First-principles data

Measurements on unstrained LuTaO4 (phase not stated) find a density of 9.75 g/cm³. We ran HSE on fergusonite LuTaO4 (space group C2/c) ((001) biaxial strain, ε = +1%) and found that its cell length a is 6.991 angstrom, its unit-cell parameter b is 10.98 angstrom, its unit-cell parameter c is 5.031 angstrom, its theoretical density is 9.610 g/cc, its average distance from each atom to its closest neighbor is 1.956 angstrom and its minimum distance from O to its nearest neighbors is 1.864 angstrom.
We ran HSE on Cs2KRbMg2Cd2Sb4 (space group Fmm2) (+1.2% uniaxial strain along [100]) and found that its cell length a is 9.874 angstrom, its unit-cell parameter b is 9.762 angstrom, its unit-cell parameter c is 17.81 angstrom, its theoretical density is 4.453 g/cc, its average distance from each atom to its closest neighbor is 3.213 angstrom and its minimum distance from Rb to its nearest neighbors is 3.719 angstrom.
Measurements on In1 Na1 S2 (R-3m) find a = 3.803, c = 19.89 Å (powder, X-ray diffraction). When In1 Na1 S2 (space group R-3m) is calculated with GGA-PBEsol, the cell length a is 3.800 angstrom, the unit-cell parameter c is 19.90 angstrom, the theoretical density is 4.042 g/cc and the average distance from each atom to its closest neighbor is 2.694 angstrom.
When Bi1 Sc4 Se3 (space group Pmmm) is calculated with r²SCAN, the cell length a is 3.951 angstrom, the unit-cell parameter b is 5.642 angstrom, the unit-cell parameter c is 7.960 angstrom, the theoretical density is 5.855 g/cc and the average distance from each atom to its closest neighbor is 2.755 angstrom.
Experiment gives F2 (solid) at ambient pressure a density of 1.9 g/cm³. When F (space group I4/m) (under 2 GPa) is calculated with r2SCAN+D3(BJ), the cell length a is 8.515 angstrom, the unit-cell parameter c is 2.789 angstrom, the theoretical density is 2.496 g/cc, the average distance from each atom to its closest neighbor is 1.416 angstrom, the minimum distance from F to its nearest neighbors is 1.416 angstrom and the maximum distance from F to its first-shell neighbors is 1.416 angstrom.
Measurements on Ag2HgSnSe4 (Pmn21) find a = 8.461, b = 7.34, c = 6.99 Å (diffraction, on the paper's own axes). Measurements on unstrained Ag2HgSnSe4 (orthorhombic, Pmn21) find a density of 6.523 g/cm³ (calculated from X-ray cell). When wurtzite-stannite Ag2HgSnSe4 (under uniaxial strain of +2% in the [010] direction) is calculated with r²SCAN, the cell length a is 8.394 angstrom, the unit-cell parameter b is 7.649 angstrom, the unit-cell parameter c is 7.065 angstrom, the theoretical density is 6.230 g/cc, the average distance from each atom to its closest neighbor is 2.593 angstrom and the minimum distance from Ag to its nearest neighbors is 2.636 angstrom.
We ran r²SCAN on Ni1 Si2 Ti1 V2 (space group R-3m) ((0001) biaxial strain, ε = -3%) and found that its cell length a is 3.613 angstrom, its unit-cell parameter c is 24.00 angstrom, its theoretical density is 4.858 g/cc, its average distance from each atom to its closest neighbor is 2.422 angstrom, its minimum distance from Ti to its nearest neighbors is 2.601 angstrom and its maximum distance from Ti to its first-shell neighbors is 2.927 angstrom.
When Ge (P63/mmc) is measured, a = 3.986, c = 6.577 Å (nanostructure, synchrotron X-ray diffraction). When Ge (diamond, Fd-3m) is measured, the density is 5.35 g/cm³ (293 K). When 2H-Ge is calculated with r²SCAN, the cell length a is 3.995 angstrom, the unit-cell parameter c is 6.597 angstrom, the theoretical density is 5.289 g/cc, the average distance from each atom to its closest neighbor is 2.452 angstrom, the minimum distance from Ge to its nearest neighbors is 2.452 angstrom and the maximum distance from Ge to its first-shell neighbors is 2.468 angstrom.